Simulation summary

Q: What does r2SCAN give for SiOBr2 (space group I-4)?
A: The net magnetic moment μ is 0.00 Bohr magnetons per atom.

Q: What does PBE give for Pb4O(PO4)2 (space group C2)?
A: The volumetric mass density is 6.50 g/cm3, the energy relative to competing phases is 27 meV per atom and the atomization energy per atom is 4.88 eV per atom.

Task: estimate the r2SCAN result for Eu2BrClF2 (space group P21/m).
Answer: cell volume per atom 21.0 A^3/atom

Task: estimate the r2SCAN result for Sr2CuO2F2 (space group I4/mmm).
Answer: bulk elastic modulus 103 GPa

Q: What does r2SCAN+U give for KLi2MnF6 (space group R-3)?
A: The formation energy per atom is -2.98 eV per atom.

Task: estimate the r2SCAN result for LiBaP (space group P63/mmc).
Answer: cell volume per atom 25.7 A^3/atom

Q: What does PBE+U give for CsV2F6 (space group Imma)?
A: The cell volume per atom is 16.9 A^3/atom.

Q: What does r2SCAN give for CsMn2As2 (space group I4/mmm)?
A: The volumetric mass density is 4.91 g/cm3, the energy relative to competing phases is -22 meV per atom, the atomization energy per atom is 3.20 eV per atom and the electronic density of states at the Fermi level N(E_F) is 0.65 per eV per atom.

Task: estimate the r2SCAN+D4 result for La(OH)3·H2O (space group Cm).
Answer: net magnetic moment μ 0.00 Bohr magnetons per atom

Q: What does r2SCAN+rVV10 give for LiLaS2 (space group R-3m)?
A: The net magnetic moment μ is 0.00 Bohr magnetons per atom.

Q: What does r2SCAN give for (H3O)Rb2(HSO4)(SO4)·H2O (space group P1)?
A: The formation energy per atom is -1.45 eV per atom.

Task: estimate the PBEsol, fully quasi-harmonic result for SrVTcB6 (space group Imm2).
Answer: average linear CTE at 300 K from full quasi-harmonic PBEsol calculations 6.4 ×10⁻⁶ K⁻¹

Q: What does r2SCAN give for LuTl3B (space group Pm-3m)?
A: The net magnetic moment μ is 0.00 Bohr magnetons per atom.

Q: What does PBE give for ScPtSn (space group P-62c)?
A: The theoretical band gap E_g is 0.00 eV.

Q: What does r2SCAN give for MoCrP2 (space group P63/mmc)?
A: The formation energy per atom is -0.63 eV per atom.

Q: What does r2SCAN+U+rVV10 give for Ti2SeBr4 (space group C2/m)?
A: The volumetric mass density is 4.35 g/cm3 and the energy relative to competing phases is 95 meV per atom.

Task: estimate the r2SCAN+rVV10 result for CsAuI2 (space group I-42m).
Answer: elastic shear modulus 5 GPa and elastic modulus 13 GPa

Task: estimate the r2SCAN+U result for Mn2CrWO6 (space group P1).
Answer: largest atom-resolved magnetic moment 4.11 μB, magnetization 0.00 T and energetic preference for ferromagnetism over the lowest-lying alternative ordering -30 meV per magnetic atom

Task: estimate the PBEsol+U+V result for V3O5 (space group Cc) (element: V).
Answer: mean linear-response U 6.38 eV, average metal–ligand intersite Hubbard V from linear response 1.21 eV and d-state share of the valence band edge calculated with PBEsol+U+V 43 %

Task: estimate the PBE result for Fe3Si (space group Fm-3m).
Answer: cell volume per atom 11.0 A^3/atom
In the lab, Fe3Si (Fm-3m) shows a volume of 11.24 Å³/atom (diffraction).

Task: estimate the rev-vdW-DF2 result for IrSeI (space group Pnma).
Answer: net magnetic moment μ 0.00 Bohr magnetons per atom

Q: What does r2SCAN+rVV10 give for (NH4)2HPO4 (space group P21/c)?
A: The theoretical direct band gap is 5.53 eV.

Task: estimate the HSE06 result for Rb2TiVF6 (space group C2/m).
Answer: largest atom-resolved magnetic moment 2.20 μB and magnetization 0.07 T

Task: estimate the r2SCAN result for Rh2PbBi (space group P-6m2).
Answer: bulk elastic modulus 127 GPa